Compound & Symmetry & Case & Functional & Remark & Result & lab value \\
\hline
B2 MgAg & Pm-3m & - & DFT (PBEsol) & - & cell volume per atom 17.7 Å³/atom & volume = 18.16 Å³/atom (diffraction) \\
ZrHfC$_{2}$O$_{8}$ & I-4m2 & at 1.5 GPa & vdW-DF-cx & - & orientationally averaged effective hole mass (harmonic average) 2.078 mₑ & - \\
TlInN2 & P3m1 & +2% biaxial strain in the (10-10) plane & PBE0 & doubtful: the step to a band edge, which was taken from another method's bands, may not hold here & computed band gap 0.83 eV & - \\
rocksalt HfN & Fm-3m & +0.75% biaxial strain in the (001) plane & revPBE & - & electronic density of states near the Fermi level (within about 0.2 eV) 0.319 states/eV per atom; Fermi velocity averaged over the Fermi surface 10.44 10⁵ m/s & - \\
SrBa$_{3}$Si$_{8}$ & Cmmm & - & PET-OMAD-S (machine-learned potential) & - & lowest optical phonon frequency at Γ (imaginary shown as negative) -70.73 cm^-1 & - \\
HfO2 & P42/nmc & - & DFT-LDA & - & ΔH$_{f}$ -4.02 eV atom⁻¹ & HfO2 (phase not stated): formation enthalpy = -271 kcal/mol, or -3.92 eV/atom (298 K) \\
Mo4S4Se3Te & P3m1 & - & PET-OMAD-S+D3(BJ) (machine-learned potential) & - & ΔH$_{f}$ -0.82 eV atom⁻¹ & - \\
AlY$_{2}$Sc$_{2}$N$_{5}$ & R3m & at 20 GPa & DFT (PBEsol) & - & cell volume per atom 10.9 Å³/atom & - \\